Simulation summary

Within PBE, ZrSiGe<sub>2</sub> in P3m1 is found to have an electronic DOS in a window of about ±0.2 eV centered on the Fermi energy of 0.567 states/eV per atom.

Within HSE06@PBE, CdSSe<sub>4</sub> in Pmn2<sub>1</sub> (-1.6% strain applied along the [100] axis) is found to have a calculated smallest direct gap of 1.297 eV.

Mg10TlIn in C2 (-3.6% biaxial strain in the (001) plane) was studied in LDA (VWN), where its electronic DOS in a window of about ±0.4 eV centered on the Fermi energy equals 0.387 states/eV per atom.

ScAl<sub>3</sub>O<sub>6</sub> in Cm (ε<sub>biax</sub> = -0.5% in the (100) plane) was studied in PBE, where its reciprocal of the direction-averaged inverse hole effective mass equals 2.381 m0, its strain energy equals 0.505 meV/atom and its average in-plane stress (σ<sub>xx</sub> + σ<sub>yy</sub>)/2 (tensile > 0) equals -1.676 GPa.

Within GFN1-xTB (tight binding), SnSi<sub>2</sub>Ge<sub>3</sub> in Cc is found to have a lowest zone-center optical phonon frequency (negative if imaginary) of 43.12 cm⁻¹.

CaNaO<sub>2</sub> in P4/mmm was studied in SevenNet-0 (machine-learned potential), where its volume equals 14.0 Å^3/atom.

Within rev-vdW-DF2, W<sub>4</sub>Se<sub>7</sub>Te in Pm (+1.6% biaxial strain in (001), no Poisson relaxation) is found to have a calculated smallest direct gap of 1.089 eV.

MgMn4S6 in R-3 (-2.4% biaxial strain in the (0001) plane) was studied in PBE, where its net spin moment equals 0.03 μB/atom.

As measured, unstrained Au2O3 (Fdd2) has a volume of 12.95 Å³/atom (diffraction). Within PBEsol, Au<sub>2</sub>O<sub>3</sub> in Fdd2 (+2.4% strain applied along the [001] axis) is found to have a volume of 13.3 Å^3/atom.

Cd<sub>3</sub>Ga<sub>2</sub>O<sub>6</sub> in R3m was studied in SevenNet-0 (machine-learned potential), where its volume equals 13.8 Å^3/atom.

GaB<sub>3</sub>N<sub>2</sub>P<sub>2</sub> in Pmm2 was studied in PBE+D3(BJ), where its effective mass of electrons equals 0.23 m0.

LuCrO<sub>3</sub> in Pnma (under 6 GPa) was studied in PBEsol (remark: not the ground state), where its volume equals 10.2 Å^3/atom.